formula; space group; system; functional; remark; result; lab value
AlCuTeS; Cc, monoclinic; -; HSE06; -; net moment 0.00 μB per atom; -
Hf₅MgN₆ (131) surface; C2/m, monoclinic; -; the study of adsorption in HSE06 (starting from r²SCAN's structures); -; "adsorption energy of H by HSE06 -0.64 eV; adsorption energy of S by HSE06 -1.91 eV; adsorption energy of H less that of S by HSE06 1.27 eV"; -
Al₂Rb₂Sb₃; C2/m, monoclinic; -; r²SCAN+rVV10; metallic, and in good metals electrons carry most of the heat; "Debye mean of the sound speeds 1.92 km/s; highest sound speed in any direction 3.97 km/s; lowest sound speed in any direction 1.11 km/s; acoustic impedance of a polycrystal 13.3 MRayl; least lattice thermal conductivity at 300 K by Cahill's model 0.35 W/(m K)"; -
GaHo₂Si; P2₁/m, monoclinic; -; PBEsol; -; "shear modulus 60 GPa; Young's modulus 146 GPa"; -
Pd₄₀Mg₈Sb₇P (110) surface; I4/mmm, tetragonal; -; r2SCAN; -; surface energy 1.40 J/m²; -
Bi₂GeO₅; Cmc2₁, orthorhombic; -; r²SCAN+rVV10; -; volume 14.3 Å³ per atom; volume 14.46 Å³/atom (diffraction)
BeIr₂Tb₂; C2/c, monoclinic; -; r2SCAN; -; "density 12.46 g/cm³; energy above competing phases 28 meV/atom; states at Fermi level 0.40 per eV per atom"; -
Sr3FeRhO6; R-3c; (12-32) surface; r2SCAN; -; surface energy 1.21 J/m²; -
AlLiK₂P₂ (010) surface; Ibam, orthorhombic; -; HSE06, as a correction to r²SCAN+rVV10; -; "ionisation energy by HSE06 2.00 eV; electron affinity by HSE06 -0.82 eV"; -
ZnBa₃O₄; R-3c, rhombohedral; -; an optimally tuned hybrid (PBE-based, with a spin-orbit correction); -; calculated excess of the least direct gap over the band gap, by the optimally tuned hybrid 0.06 eV; -
IrScGe (201) surface; Pnma, orthorhombic; -; r2SCAN; -; work function 3.95 eV; -
RhFe₉Mn₃ (02-1) surface; P1, triclinic; -; r2SCAN; -; surface energy 2.34 J/m²; -
GaCuCa₂; P2₁/m, monoclinic; -; r²SCAN+rVV10; -; net moment 0.00 μB per atom; -
Nb3N2; Immm; -; HSE06; -; calculated band gap 0.00 eV; -
Mg₂SeS; I-42d, tetragonal; -; r²SCAN+rVV10; -; "density 2.74 g/cm³; energy above competing phases 44 meV/atom; cohesive energy 3.89 eV/atom"; -
BeIr₅Sc₂B₂ (310) surface; P4/mbm, tetragonal; -; r2SCAN; -; surface energy 2.64 J/m²; -
RhY₁₁F₃₆; P1, triclinic; -; r2SCAN; -; volume 11.5 Å³ per atom; -
BaGeTeO6; P-6c2; (0001) surface; r²SCAN+rVV10; -; surface energy 1.08 J/m²; -
TaRbI₆; R-3, rhombohedral; -; HSE06; -; "calculated least direct gap 1.80 eV; calculated band gap with spin-orbit coupling 1.28 eV"; -
AgLa₃SiS₇; P6₃, hexagonal; -; r2SCAN; -; net moment 0.00 μB per atom; -
stumpflite (PtSb); -; neutral Pt monovacancy; r²SCAN with the RPA's correction; -; energy of a vacancy of Pt with the RPA's correction 0.80 eV; -
Ti2Sn3; Fmmm; -; r2SCAN; the magnetic order is undecided; "largest atomic moment 0.17 μB; magnetisation 0.00 T; size of the spin polarisation at Fermi level 5 %; lead of parallel spins over the best other order 0.0 meV per magnetic atom"; -
AlAu₅Ag (001) surface; P4/mmm, tetragonal; -; RPA, on RPBE's structures; -; adsorption energy of CO in the RPA -0.31 eV; -
SrZnO2; Pnma; interstitial Li; r2SCAN; -; "volume that one added Li atom takes up 14.1 Å³; change of the cell's net moment with one Li atom added 0.00 μB"; -
Ti₃Mg; Pm-3m, cubic; -; HSE06; -; calculated band gap 0.00 eV; -
FeSi26C27; F-43m; -; r2SCAN; -; net moment 0.07 μB per atom; -
Zr2V3Si4; P21/c; -; r2SCAN; -; calculated band gap 0.00 eV; -
La2PdCu3; Pmma; (211) surface; the study of adsorption in HSE06+D4 (starting from r²SCAN's structures); -; "adsorption energy of H by HSE06+D4 -0.727 eV; adsorption energy of CO by HSE06+D4 -1.26 eV; adsorption energy of H less that of CO by HSE06+D4 0.53 eV"; -
Zn₄Ag₅Mg; P4/mmm, tetragonal; -; r2SCAN; -; net moment 0.00 μB per atom; -
BiYO₃; Cc, monoclinic; -; r2SCAN; -; "density 6.99 g/cm³; cohesive energy 5.53 eV/atom"; -
Al₅CuW₂; P-4m2, tetragonal; -; r2SCAN; -; "root-mean-square Fermi velocity 2.53 10⁵ m/s; plasma frequency along a 0.61 eV; plasma frequency along b 0.61 eV; plasma frequency along c 1.59 eV"; -
MoW₂Ti₃B₄; Amm2, orthorhombic; -; r2SCAN; -; net moment 0.00 μB per atom; -